Simulation summary

Task: estimate the r2SCAN+SOC result for TiTaC₂ (Pmmn) (uniaxially strained by +2.4% along [100], zero transverse strain).
Answer: calculated band gap 0.00 eV

Q: What does DFT (PBE) give for trigonal Te (P3121) (remark: doubtful)?
A: The polycrystalline shear modulus in the Voigt-Reuss-Hill approximation is 16.93 GPa, the Young's modulus (Voigt–Reuss–Hill average) is 41.05 GPa, the c11 is 34.25 GPa, the c12 is 7.94 GPa, the c13 is 21.71 GPa and the c33 is 66.72 GPa.
In experiments on Te (P3121), the shear modulus is 16 GPa (trigonal), the Young's modulus is 41 GPa, the C11 is 32.8 GPa (trigonal, adiabatic), the C12 is 9 GPa (single crystal, 293 K, ultrasonic), the C13 is 25 GPa (trigonal, single crystal) and the C33 is 72.2 GPa (single crystal, 295 K, sound velocity).

Task: estimate the DFT (PBEsol) result for MnP-type NiSi (Pnma) (+3% shear strain between [010] and [100]).
Answer: N(E) within ~0.2 eV of E_F 0.264 states/eV per atom, strain energy 4.694 meV atom⁻¹ and shearing stress 4.224 GPa

Task: estimate the PET-OMAD-S+D3(BJ) (machine-learned potential) result for CrO3 (Ama2) (+0.75% uniaxial strain along [001]).
Answer: mean atomic volume 13.8 Å3/atom
Measurements on unstrained CrO3 (Ama2) find a volume of 14.71 Å³/atom (diffraction).

Task: estimate the PW91 result for Sc₂InGaAl₂N₆ (P1).
Answer: direction-averaged hole mass m_h (harmonic mean) 0.628 m₀

Task: estimate the CHGNet 0.3.0 (machine-learned potential) result for MnCoNi₂ (Pmmm) (-1.5% uniaxial strain parallel to [001]).
Answer: strain energy 1.117 meV atom⁻¹ and tension-positive uniaxial stress -2.331 GPa

Task: estimate the PET-MAD-S 1.6 (machine-learned potential) result for ordered Sn₀.₂₅Si₀.₇₅Se₂ (P4̄) (remark: without LO-TO splitting).
Answer: highest Γ-point phonon frequency 462 cm⁻¹

Task: estimate the r2SCAN meta-GGA result for Sr2HfPbO6 (Fm-3m).
Answer: calculated min. direct gap 3.006 eV

Q: What does PBE+U give for CsCoV₂O₇ (P2/c)?
A: The unit cell dimension a is 9.161 Å, the lattice parameter b is 4.808 Å, the c-axis lattice parameter is 6.897 Å and the ∠(a, c) of the conventional cell is 100.6 degrees.

Q: What does optB88-vdW give for Li₂W₂O₇ (P1̄) (+2% biaxial (001) strain at constant perpendicular cell length)?
A: The strain energy is 4.767 meV atom⁻¹ and the mean in-plane stress σ_∥ (positive = tensile) is 3.006 GPa.

Task: estimate the DFT (PBE) result for MgSiO₃ (C2/m) (+2.25% uniaxial strain parallel to [010]).
Answer: strain energy 4.836 meV atom⁻¹ and tension-positive uniaxial stress 6.561 GPa

Q: What does DFT (PBEsol) give for SrSn₂As₂ (R3̄m) ((0001) biaxial strain, ε = -0.8%)?
A: The min. optical phonon freq. at Γ (imag. as negative) is 64.45 cm⁻¹.

Q: What does DFT (PBEsol) give for ZrPtSi (Pnma)?
A: The mean atomic volume is 16.1 Å3/atom.
Measurements on ZrPtSi (Pnma) find a volume of 16.17 Å³/atom (295 K, diffraction).

Q: What does DFT (PBE) give for Sr₂CoMnO₅ (P4/mmm) (+2.4% uniaxial strain parallel to [001])?
A: The net magnetic moment μ is 0.63 μB/atom.

Q: What does DFT (PBEsol) give for TiNbCo₆ (P4/mmm)?
A: The N(E) within ~0.2 eV of E_F is 1.037 states/eV per atom.

Task: estimate the DFT-LDA result for cubic perovskite SrTiO₃ (-1.5% uniaxial strain parallel to [111]).
Answer: min. optical phonon freq. at Γ (imag. as negative) 66.42 cm⁻¹ and orientationally averaged electronic relative permittivity ε_r,∞ 6.362
In experiments on unstrained SrTiO3 (Pm-3m), the electronic permittivity is 6.2 (from n squared).

Task: estimate the TASK result for CsGeCl₃ (Pm3̄m) (using the CsGeBr₃ cell parameters).
Answer: direction-averaged hole mass m_h (harmonic mean) 0.189 m₀

Q: What does DFT (PBE) give for Ba2SrO3 (P-3m1) (at 4 GPa)?
A: The min. optical phonon freq. at Γ (imag. as negative) is 63.14 cm⁻¹ and the orientationally averaged electronic relative permittivity ε_r,∞ is 4.188.

Q: What does r2SCAN meta-GGA give for NbNi (P-6m2)?
A: The N(E) within ~0.2 eV of E_F is 0.794 states/eV per atom and the mean Fermi speed is 4.221 10⁵ m/s.

Task: estimate the optB88-vdW result for Sr3Fe2O5Br2 (I4/mmm) (+1.5% biaxial strain in the (001) plane) (remark: not the ground state).
Answer: net magnetic moment μ 0.65 μB/atom

Q: What does PET-OMat-S (machine-learned potential) give for W₃Mn₃Pt₂ (P6̄m2) ((112̄0) biaxial strain, ε = -1.5%)?
A: The strain energy is 8.821 meV atom⁻¹ and the mean in-plane stress σ_∥ (positive = tensile) is -6.913 GPa.

Q: What does DFT (PBEsol) give for Ta₂O₅ (Pmm2)?
A: The formation energy from the elements is -2.87 eV atom⁻¹.
Experiment gives Ta2O5 (β, orthorhombic) a formation enthalpy of -2047.3 kJ/mol.

Task: estimate the DFT (PBE) result for a two-dimensional (2D) nanosheet of ordered W₀.₅Mo₀.₅O₃ (remark: doubtful: the gap is so narrow that the bands may be crossed or inverted).
Answer: calculated min. direct gap 0.902 eV

Task: estimate the PET-OMat-S (machine-learned potential) result for ordered Sc₀.₅In₀.₂₅Ga₀.₂₅N (P2₁/m) (-2.4% biaxial (001) strain at constant perpendicular cell length).
Answer: strain energy 19.94 meV atom⁻¹ and mean in-plane stress σ_∥ (positive = tensile) -12.25 GPa